Calculated properties

Experiment gives LiNbS2 (P63/mmc) at ambient pressure a = 3.331, c = 12.9 Å (diffraction). With PBEsol, we obtain for 2H-LiNbS2 [P63/mmc] (at 6 GPa) a cell parameter a of 3.276 Å, a c-axis lattice parameter of 12.43 Å, a calculated density of 4.711 g cm⁻³, an average nearest-neighbor distance of 2.445 Å, a min. Nb–1NN distance of 2.455 Å and a first-shell Nb bond distance (max.) of 2.455 Å.
With GFN1-xTB (tight binding), we obtain for zinc-blende InP ((110) biaxial strain, ε∥ = +2%, ε⊥ = 0) an E_strained − E_unstrained of 9.787 meV atom⁻¹ and a mean in-plane stress σ∥ (positive = tensile) of 2.814 GPa.
With LDA, we obtain for Sc2BiSb [P4/mmm] a mixing enthalpy with respect to Fm-3m ScSb and Fm-3m ScBi of 5.442 meV atom⁻¹.
With r2SCAN, we obtain for InAlP2 [P-4m2] (-3.6% uniaxial strain along [100]) an atomic volume of 22.6 Å³/atom.
With PBEsol, we obtain for tetragonal perovskite PbTiO3 a theoretical electronic band gap of 1.65 eV.
With MACE-MPA-0 (machine-learned potential), we obtain for N3 V1 Zr2 [P-3m1, #164] an atomic volume of 11.1 Å³/atom.
Calculations on ZnTe [F-43m] (+1.6% biaxial strain in the (001) plane) with Stillinger-Weber (force field) yield an E_strained − E_unstrained of 3.176 meV atom⁻¹ and a mean in-plane stress σ∥ (positive = tensile) of 1.136 GPa.
Experimentally, Mo (Im-3m) has a bulk modulus of 272.5 GPa (300 K). Calculations on Mo [Im-3m, #229] with PBEsol yield a K0 of 280 GPa.
Calculations on TiHfCP [P3m1] with LDA yield a mean density of states in a window of roughly ±0.2 eV centred on EF of 0.597 states/eV per atom and a ⟨vF⟩ of 2.897 10⁵ m/s.
Experimentally, Ba1 Ge1 (Cmcm) has a = 5.057, b = 11.942, c = 4.299 Å (diffraction, on the paper's own axes). With PBEsol, we obtain for Ba1 Ge1 [Cmcm, #63] a cell parameter a of 4.989 Å, a lattice parameter b of 11.94 Å, a c-axis lattice parameter of 4.241 Å, a calculated density of 5.519 g cm⁻³ and an average nearest-neighbor distance of 3.004 Å.
Calculations on Al1 B1 N2 [R3m, #160] with PBEsol yield a K0 of 256 GPa.
Calculations on CoRuAl2 [P4/mmm] (1 + 1 superlattice) with PBE+SOC (remark: doubtful) yield a mean density of states in a window of roughly ±0.4 eV centred on EF of 0.567 states/eV per atom.